* Zr₅CN₄ (R-3m, No. 166): GGA-PBEsol shear modulus 175 GPa, modulus of elasticity 429 GPa
* vanadium monoantimonide (Cmcm, No. 63): r²SCAN formation enthalpy -0.28 eV per atom
* CrIn₂SnAs₄ (I-42m, No. 121), (114) surface: r²SCAN+rVV10 γ_surf 0.78 J/m²
* Hf7Pd35Te12 (I4/mmm): r²SCAN calculated band-gap energy 0.00 eV
* CsNaSbClF6 (Cmc21): r²SCAN calculated density 4.01 g/cm^3, formation energy with respect to competing phases 73 meV per atom, cohesive energy 3.68 eV per atom
* PtZn (F-43m): r²SCAN+rVV10 V/N 21.5 Å3/atom [measured: PtZn (P4/mmm): volume 14.40 Å³/atom (diffraction)]
* SnS2 (Ibam): r²SCAN+rVV10 calculated band-gap energy 2.39 eV [measured: SnS2 (2H polytype, hexagonal layered, P-3m1): band gap 2.25 eV (single crystal, 300 K, FTIR optical absorption)]
* L11 PtCu, (01-15) surface: r²SCAN γ_surf 1.96 J/m²